Calculated properties

- PdNiSi2 in P21, No. 4, (001)-oriented surface, film 9.3 angstroms in thickness: GGA-PBEsol density of states within about 0.2 eV of the Fermi energy 0.436 states/eV per atom
- HfZr3N4 in Cmmm, Nb substituting for Hf, 1 in 4: GGA-PBEsol density of states within about 0.4 eV of the Fermi energy 0.326 states/eV per atom
- PtS2 in P-3m1, No. 164, freestanding sheet, number of layers: 1: PBE+D3(BJ) lowest optical-branch frequency at the BZ center (negative for an imaginary mode) 290.7 cm-1
- ScIn3O6 in R3, No. 146, Cd substituting for Sc (CdSc), site fraction 1/4: MACE-MPA-0 (machine-learned potential) substitution energy E_sub 6.72 eV
- TiSnS4 in P2/m, No. 10: rVV10 density of states within about 0.2 eV of the Fermi energy 0.164 states/eV per atom
- SbTe in P-3m1, No. 164: PBE+D3(BJ) (remark: doubtful) calculated ε(lowest unoccupied) − ε(highest occupied) 0.096 eV
- TaMnIrAl in F-43m: GGA-PBE (remark: doubtful: it includes the strain energy of another functional's geometry) formation energy per atom -0.56 eV/atom
- CoNi2Al3 in Cmmm, No. 65, neutral Ni vacancy (VNi), supercell of 24 atoms: GGA-PBE average outward displacement of the defect's nearest neighbors -0.067 Å, displacement d_max of the most displaced host atom 0.084 Å
- W2HfTiO8 in Pmmm, No. 47: SCAN calculated bandgap energy 0.00 eV
- KNaI2 in R-3m, No. 166, (11-20)-oriented surface, film 9.4 angstroms in thickness: LDA CBM depth below vacuum 1.77 eV
- CdZnO2 in Pmn21, No. 31: PBEsol+D3(BJ) (remark: doubtful: it relaxed to a cell whose proportions differ from the given one's by over 8%) volume 13.1 Å³ per atom
- α-Al2O3: MACE-MPA-0 (machine-learned potential) volume 8.7 Å³ per atom; vs measured: volume = 8.47 Å³/atom (diffraction)
- wurtzite AlAs in P63mc, No. 186: GFN1-xTB (tight binding) volume 21.7 Å³ per atom; vs measured: AlAs (F-43m): volume = 22.67 Å³/atom (diffraction)
- PtCu4 in Immm, No. 71: MEAM (force field) K_0 158 GPa
- Cs2NaScF6 in Fm-3m, No. 225, (110)-oriented surface, film 12.1 angstroms in thickness: LDA CBM depth below vacuum 1.95 eV
- AgAl5 in C2/m, No. 12: TPSS density of states within about 0.4 eV of the Fermi energy 0.354 states/eV per atom